{"compound": "RbTiTe₂", "space_group": "C2/m", "method": "r²SCAN", "cell volume per atom [Å^3/atom]": 41.2}
{"compound": "Fe2Co3Sn", "space_group": "P-3m1", "method": "r²SCAN", "density [g/cm³]": 8.86, "decomposition energy ΔE_d (compound minus competing phases) [meV atom⁻¹]": 58, "crystal binding energy relative to isolated atoms [eV per atom]": 4.55, "total density of states (TDOS) at E_F [per eV per atom]": 0.16}
{"compound": "Rb₃Y₂(AsO₄)₃", "space_group": "C2", "method": "a fit to the RPA's screening (on r2SCAN's bands)", "screening parameter [Å⁻¹]": 1.36}
{"compound": "Pd₂AuGaO₅", "space_group": "C2/m", "method": "r2SCAN+rVV10", "maximum local magnetic moment [μB]": 0.25, "net magnetization [T]": 0.02, "Fermi-level spin polarization magnitude [%]": 33, "energy of the lowest non-ferromagnetic order relative to the ferromagnetic state [meV per magnetic atom]": -8}
{"compound": "Li₆TiSi", "space_group": "Pmmn", "method": "r²SCAN", "formation enthalpy [eV per atom]": -0.17}
{"compound": "AlSi3C3N", "space_group": "P3m1", "method": "r²SCAN", "G-modulus [GPa]": 178, "Young's modulus (Y) [GPa]": 421}
{"compound": "Zn₂BeIn₄Te₉(111) slab", "space_group": "C2", "method": "r2SCAN+rVV10", "E_surf [J/m^2]": 0.52}
{"compound": "CoThCl₆", "space_group": "C2/c", "method": "HSE06+D3", "remark": "the magnetic order is undecided", "maximum local magnetic moment [μB]": 2.67, "net magnetization [T]": 0.18, "energy of the lowest non-ferromagnetic order relative to the ferromagnetic state [meV per magnetic atom]": 0.0}
{"compound": "NiMnRuO4", "space_group": "Imma", "method": "r2SCAN+U", "cell volume per atom [Å^3/atom]": 11.2}
{"compound": "CaSnNbN₃", "space_group": "Cc", "method": "r²SCAN", "computed band gap [eV]": 1.44}
{"compound": "TaVGe₂", "space_group": "P2₁", "system": "NM calculation", "method": "r²SCAN", "density [g/cm³]": 10.08, "crystal binding energy relative to isolated atoms [eV per atom]": 5.36, "total density of states (TDOS) at E_F [per eV per atom]": 0.392}
{"compound": "X1 phase Y₂SiO₅", "observed": "Y2SiO5 (C2/c): optical gap 6.69 eV (8 K)", "method": "r2SCANh", "computed band gap [eV]": 6.31}